Calculated properties

## luzonite-type AlGa3As4
DFT (PBE) results
formation energy per atom: -0.38 eV/atom

## cubic Zn4Se3S [P-43m, cubic]
PBEsol+D3(BJ) results
formation energy per atom: -0.66 eV/atom

## rhombohedral ZnBi2Te4 [R-3m, rhombohedral]
DFT (PBE) results
remark: doubtful: it includes the strain energy of another functional's geometry
formation energy per atom: -0.21 eV/atom

## rhombohedral GaAlS3 [R3c, rhombohedral]
DFT (PBEsol) results
formation energy per atom: -0.85 eV/atom

## trigonal Ga3Al3As3Sb2P [P31m, trigonal]
DFT (PBEsol) results
formation energy per atom: -0.29 eV/atom

## Na2MgC2O6 [R-3]
DFT (PBE) results
formation energy per atom: -1.91 eV/atom

## monoclinic ZrTiO4 (zirconium titanate) [P2_1, monoclinic]
SevenNet-l3i5+D3(BJ) (machine-learned potential) results
formation energy per atom: -3.20 eV/atom
measured: ZrTiO4 (alloy, Pbcn): formation enthalpy = -2024 kJ/mol (298 K, oxide-melt solution calorimetry)

## rhombohedral Li2BiNbO6 [R-3, rhombohedral]
DFT-LDA results
formation energy per atom: -2.24 eV/atom

## monoclinic LiTaO3 (lithium tantalate) [C2/m, monoclinic]
DFT (PBE) results
remark: doubtful: it includes the strain energy of another functional's geometry
formation energy per atom: -2.74 eV/atom
measured: LiTaO3 (hexagonal, R3c): formation enthalpy = -1419.2 kJ/mol (298 K)

## Sn3Se2Te [Immm]
DFT (PBE) results
formation energy per atom: -0.36 eV/atom

## orthorhombic TiVSi4 [F222, orthorhombic]
PET-OMAD-S (machine-learned potential) results
formation energy per atom: -0.61 eV/atom

## In6Al5GaP10As2 [P1]
WC results
remark: doubtful: it includes the strain energy of another functional's geometry
formation energy per atom: -0.36 eV/atom

## tetragonal Ni2TlS2 [I4/mmm, tetragonal]
DFT (PBE) results
remark: doubtful: it includes the strain energy of another functional's geometry
formation energy per atom: -0.30 eV/atom

## rhombohedral Cd2HfTiO6 [R3, rhombohedral]
vdW-DF2 results
formation energy per atom: -2.72 eV/atom

## Mg5Zn3 [Amm2]
SevenNet-l3i5 (machine-learned potential) results
formation energy per atom: -0.04 eV/atom

## monoclinic LiBiCl4 [C2/m, monoclinic]
PET-OMAD-S+D3(BJ) (machine-learned potential) results
formation energy per atom: -1.35 eV/atom

## orthorhombic Ni2InSb [Pmn2_1, orthorhombic]
AM05 results
formation energy per atom: -0.09 eV/atom

## monoclinic Pd2GeSi [Cm, monoclinic]
DFT (PBEsol) results
remark: doubtful: it includes the strain energy of another functional's geometry
formation energy per atom: -0.56 eV/atom

## orthorhombic Ca2Pd3AuSi4 [C222, orthorhombic]
DFT (PBEsol) results
formation energy per atom: -0.77 eV/atom

## cubic In4AsP3 [P-43m, cubic]
DFT-LDA results
formation energy per atom: -0.21 eV/atom

## delta′-dititanium nitride [I4_1/amd, tetragonal]
DFT (PBEsol) results
formation energy per atom: -1.47 eV/atom
measured: Ti2N (P42/mnm): formation enthalpy = -397.4 kJ/mol (handbook value quoted as experimental)

## hexagonal TiSSe [P6_3mc, hexagonal]
PET-MAD-S 1.6 (machine-learned potential) results
remark: doubtful: it includes the strain energy of another functional's geometry
formation energy per atom: -1.25 eV/atom

## Nb3Al8 [C2/m]
DFT (PBEsol) results
remark: doubtful: it includes the strain energy of another functional's geometry
formation energy per atom: -0.35 eV/atom

## monoclinic MgCdO2 [Pm, monoclinic]
MACE-MPA-0 (machine-learned potential) results
formation energy per atom: -1.91 eV/atom

## LaOI [P4/nmm]
PBE+D3(BJ) results
formation energy per atom: -3.02 eV/atom

## CaCd3C4O12 [P-1]
DFT (PBE) results
formation energy per atom: -1.59 eV/atom

## orthorhombic Zr4Co2FeNiIn2 [Amm2, orthorhombic]
DFT (PBE) results
formation energy per atom: -0.33 eV/atom

## In2TeSe, two-dimensional crystal
DFT (PBEsol) results
formation energy per atom: -0.36 eV/atom

## AlTaTe4 [P2/m]
PET-OMAD-S (machine-learned potential) results
remark: doubtful: it includes the strain energy of another functional's geometry
formation energy per atom: -0.27 eV/atom

## monoclinic W2MoGe3Si3 [Cm, monoclinic]
DFT (PBEsol) results
remark: doubtful: it includes the strain energy of another functional's geometry
formation energy per atom: -0.25 eV/atom

## hexagonal TaSe2 (tantalum diselenide) [P6_3/mmc, hexagonal], two-dimensional crystal, 1L
r2SCAN meta-GGA results
remark: doubtful: it includes the strain energy of another functional's geometry
formation energy per atom: -0.90 eV/atom

## Ga3AlIn2N6 [P31m]
SevenNet-l3i5 (machine-learned potential) results
formation energy per atom: -0.44 eV/atom